cubic PbTiO₃, at 2.5 GPa by HSE06 → calculated min. direct gap 2.691 eV
SrSnO₃ in P4/mmm, tetragonal, on the lattice of SrTiO3 by CHGNet 0.3.0 (machine-learned potential) → min. optical phonon freq. at Γ (imag. as negative) -103.2 cm^-1
Li₂LuCl₅ in I4/m, tetragonal, -0.75% uniaxial strain along [110] by MACE-MPA-0+D3(BJ) (machine-learned potential) → total energy per atom referenced to zero strain 0.114 meV/atom, tension-positive uniaxial stress -0.210 GPa
B2 TiCu by PBE (remark: doubtful) → bulk modulus 128 GPa
δ1-MoN by r2SCAN → E_f -0.41 eV atom⁻¹; vs expt.: MoN (phase not stated): formation enthalpy = -17 kcal/mol
PtNi₄Al₅ in P4/mmm, tetragonal by r2SCAN → density of states within about 0.2 eV of the Fermi energy 0.399 states/eV per atom
PtPdNi₂ in C2/m, monoclinic, +2% uniaxial strain along [100] by WC → magnetic moment per atom 0.51 μB/atom
InAlAsSb in R3m, rhombohedral by PBE0 → calculated Eg 1.05 eV
CaTi₂GeO₆ in Fm3̄m, cubic by PBEsol → lattice parameter a 7.684 Å, D_calc 4.456 g/cm3, mean NN distance 2.080 Å, minimum first-shell coordination distance d_min of Ge 2.717 Å, longest Ge bond length in the first coordination shell 2.717 Å
TiWTe4 in P-6m2 by PBE (remark: doubtful: it includes the strain energy of another functional's geometry) → E_f -0.37 eV atom⁻¹
Be2Zn2SeSTe2 in P3m1 by PBEsol → CBM effective mass 0.25 mₑ
MnBi₂SnO₆ in Cm, monoclinic by SevenNet-0 (machine-learned potential) → V/N 15.3 Å^3/atom
Tb₃Ni₆Ga₂ in Im3̄m, cubic by PBE (remark: 4f levels left out) → calculated lowest unoccupied minus highest occupied band energy on the Brillouin-zone sampling grid (can exceed the band gap, 0 if smaller than 0.1 eV) 0.00 eV
Sn5Ge4Si in Cm by PET-OMat-S (machine-learned potential) → min. optical phonon freq. at Γ (imag. as negative) 40.65 cm^-1
SnSi₃O₈ in C2/m, monoclinic, Cm order by r2SCAN → ΔE relative to the P2/m configuration -8.484 meV/atom
MgMn₆Ga₆ in P6/mmm, hexagonal by PBE → calculated Eg 0.00 eV
Pb2HfNbO6 in P4/mmm, -1.5% biaxial strain in the (001) plane by optB88-vdW → V/N 13.7 Å^3/atom
Mo₄Se₄TeS₃ in Cm, monoclinic, +1% uniaxial strain along [100] by PET-OMAD-S+D3(BJ) (machine-learned potential) → total energy per atom referenced to zero strain 0.451 meV/atom, tension-positive uniaxial stress 0.751 GPa
PbBaZr₂O₆ in P4/mmm, tetragonal by HSE06@PBE → calculated Eg 4.63 eV
Ta in Im-3m by r2SCAN+rVV10 → V/N 18.0 Å^3/atom; vs expt.: volume = 18.01 Å³/atom (diffraction)
InGaPAs in P3m1, -2.4% biaxial strain in the (0001) plane, other dimensions held by PBEsol (remark: without LO-TO splitting) → highest-frequency Γ mode without LO–TO splitting 332 cm^-1
CdS in P63/mmc, +3% biaxial strain in the (11-20) plane by HSE06@PBE → calculated Eg 1.05 eV; vs expt.: unstrained CdS (greenockite, P63mc): band gap = 2.4 eV
Sc₂AlAs₃ in P6̄m2, hexagonal by optB88-vdW → V/N 20.6 Å^3/atom
Hg₂Sb₂O₅ in P3̄m1, trigonal by SCAN → density of states within about 0.2 eV of the Fermi energy 0.172 states/eV per atom
GeSi₂O₆ in C2, monoclinic, -2% biaxial strain in the (001) plane by PBEsol → V/N 12.7 Å^3/atom
FePtPd₆ in P4/mmm, tetragonal, on the lattice of FePtNi6 by LDA → density of states within about 0.2 eV of the Fermi energy 1.050 states/eV per atom, spin polarization ratio near the Fermi energy -5.76 %, highest spin magnetic moment among all atomic sites 2.591 Bohr magnetons
HfGe₂SiO₈ in P3, trigonal by HSE06@PBE → calculated min. direct gap 5.423 eV
cubic Ba2BiTaO6 in Fm-3m, +1% uniaxial strain along [111] by HSE06@PBE → calculated Eg 3.69 eV; vs expt.: Ba2BiTaO6 (R-3): band gap = 3.2 eV (film, 40 nm, optical absorption)
AgCu4Al5 in C2/m by PET-OMat-S (machine-learned potential) → V/N 14.8 Å^3/atom
MgCNi3 in Pm-3m, +0.8% uniaxial strain along [001] by MACE-MPA-0 (machine-learned potential) → V/N 11.1 Å^3/atom
Ga₄TeSe₃ in P3m1, trigonal, +1% uniaxial strain along [0001] by GW (G0W0@PBE) → calculated Eg 1.26 eV
Li₄Ag₂ZnGe in R3m, rhombohedral by SevenNet-0 (machine-learned potential) → E_f -0.28 eV atom⁻¹